Computed values

rock-salt YBi (Fm-3m), (001) surface, 19.0 Å film / r²SCAN+rVV10 (remark: doubtful: it includes the strain energy of another functional's geometry) / E_surf: 0.67 J m⁻²
BiSbSe₂Te (R3m, No. 160), freestanding sheet, 2 layers / PBE+D3(BJ) / CBM depth below vacuum: 4.74 eV
SrGa2 (P6/mmm), neutral Sr vacancy, 24-atom cell / DFT (r2SCAN) / electronic density of states near the Fermi level (within about 0.4 eV): 0.458 states/eV per atom
Au₃In (Pmmn, No. 59) / DFT (PBEsol) / unit-cell parameter a: 4.697 Å / lattice parameter b: 5.902 Å / unit-cell parameter c: 5.146 Å / crystal density: 16.43 g/cm^3 / nearest-neighbor distance averaged over all atoms: 2.899 Å / minimum interatomic distance: 2.898 Å; vs measured: a = 4.746, b = 5.864, c = 5.168 Å (diffraction, on the paper's own axes)
A15 GaNb₃, v_Ga[0] defect, 32-atom cell / DFT (PBEsol) / electronic density of states near the Fermi level (within about 0.4 eV): 1.260 states/eV per atom
PbMgSSe (R3m) / DFT (PBEsol) / unit-cell parameter a: 3.983 Å / unit-cell parameter c: 19.98 Å / crystal density: 6.214 g/cm^3 / nearest-neighbor distance averaged over all atoms: 2.760 Å / minimum interatomic distance: 2.645 Å
MgO₈Zn₇ (Amm2, No. 38), v_O[0] defect (site 1 of 5), 32-atom cell, from the pure elements / DFT (LDA) (remark: doubtful: it includes the strain energy of another functional's geometry) / E_f: 4.33 eV
(11-20)-oriented wurtzite gallium(III) antimonide surface, 12.8 Å film / DFT (r2SCAN) / VBM depth below vacuum: 4.81 eV; vs measured: GaSb (F-43m): ionisation energy = 4.76 eV
B1 hafnium(IV) carbide, Hᵢ[0] defect, 32-atom cell, Hf-rich / DFT (PBEsol) (remark: doubtful: it includes the strain energy of another functional's geometry) / E_f: 0.67 eV
As₂CdHfO₈ (I-4m2, No. 119) / DFT (PBEsol) / unit-cell parameter a: 6.904 Å / unit-cell parameter c: 6.180 Å
C₅Nb₂Si₃ (R3m, No. 160) / DFT (PBE) / electronic density of states near the Fermi level (within about 0.4 eV): 0.354 states/eV per atom
(11-20)-oriented NiPd surface (R-3m, No. 166), 8.0 Å film / DFT (PBEsol) / workfunction: 4.78 eV
AlB₂GaP₄ (P-42m, No. 111) / DFT (PBEsol) / reciprocal of the direction-averaged inverse hole effective mass: 0.290 m0 / Voigt–Reuss–Hill shear modulus: 78.51 GPa / Young's modulus E in the Hill approximation: 192.2 GPa / maximum zone-centre vibrational frequency of the computational cell: 671.3 cm^-1
SnGe2Si3N8 (Pm), neutral Si vacancy (site 3 of 3), 28-atom cell, from the pure elements / PET-OMat-S+D3(BJ) (machine-learned potential) (remark: doubtful: the cell isn't fully relaxed) / E_f: 11.23 eV
As₂In₅P₃ (Cm, No. 8), Hᵢ[0] defect, 30-atom cell / DFT (PBEsol) / greatest distance moved by any host atom: 0.533 Å
CdPbTe₂ (R-3m, No. 166) / DFT (PBE) (remark: doubtful) / electronic density of states near the Fermi level (within about 0.4 eV): 0.136 states/eV per atom